Simulation summary

PET-MAD-S 1.6 (machine-learned potential) run on SnZnCuNaSe4 (I-4) (remark: without LO-TO splitting) finished: top zone-centre optical mode = 224 1/cm
PBEsol run on Cs2GeP2 (Ibam) (remark: without LO-TO splitting) finished: top zone-centre optical mode = 354 1/cm
PBEsol run on LuY3Ba4O10 (Cm), (010) in-plane biaxial strain of -3% (remark: without LO-TO splitting) finished: top zone-centre optical mode = 720 1/cm
r2SCAN run on LiC2O2 (C2/m) (remark: without LO-TO splitting) finished: top zone-centre optical mode = 1851 1/cm
BEEF-vdW run on BaSi2 (P6/mmm), -1% uniaxial deformation along [11-20] (remark: without LO-TO splitting) finished: top zone-centre optical mode = 406 1/cm [measured: BaSi2 (orthorhombic, Pnma): highest zone-centre phonon = 486 cm⁻¹ (film, Raman microscopy)]
HSE06 run on ordered CdGeAs0.5P1.5 (C2), -2% uniaxial deformation along [100] (remark: without LO-TO splitting) finished: top zone-centre optical mode = 393 1/cm
PBEsol run on ordered In0.2Al0.8Sb (I-4m2), (001) plane strained biaxially by -2.4%, remaining dimensions unchanged (remark: without LO-TO splitting) finished: top zone-centre optical mode = 347 1/cm
PET-OMat-S (machine-learned potential) run on CuPd2Y3 (P4/mmm) (remark: without LO-TO splitting) finished: top zone-centre optical mode = 161 1/cm
r2SCAN run on CuNiZrSi2 (I-4m2), -1.2% uniaxial deformation along [100] (remark: without LO-TO splitting) finished: top zone-centre optical mode = 508 1/cm
MACE-MPA-0 (machine-learned potential) run on Co2Al2Si (P-3m1), +2% uniaxial strain along [0001], other dimensions held (remark: without LO-TO splitting) finished: top zone-centre optical mode = 334 1/cm
LDA run on L12 Ni3Fe (Pm-3m) (remark: without LO-TO splitting) finished: top zone-centre optical mode = 295 1/cm
PBEsol run on Co2NiCu3Sn6 (R-3), at 4 GPa (remark: without LO-TO splitting) finished: top zone-centre optical mode = 271 1/cm
Stillinger-Weber (force field) run on wurtzite CdS, -2.25% uniaxial deformation along [1-100] (remark: without LO-TO splitting) finished: top zone-centre optical mode = 388 1/cm [measured: CdS (F-43m): highest zone-centre phonon = 246 cm⁻¹ (film, 4.1 nm, 100 K, in situ resonant Raman)]
HSE06+D3(BJ) run on 3R-TaSe2 (remark: without LO-TO splitting) finished: top zone-centre optical mode = 268 1/cm
PET-MAD-S 1.6+D3(BJ) (machine-learned potential) run on Al2BaS4 (Cccm) (remark: without LO-TO splitting) finished: top zone-centre optical mode = 531 1/cm
SevenNet-l3i5 (machine-learned potential) run on Ag3CuTi2 (P-6m2), (11-20) in-plane biaxial strain of +0.75% (remark: without LO-TO splitting) finished: top zone-centre optical mode = 205 1/cm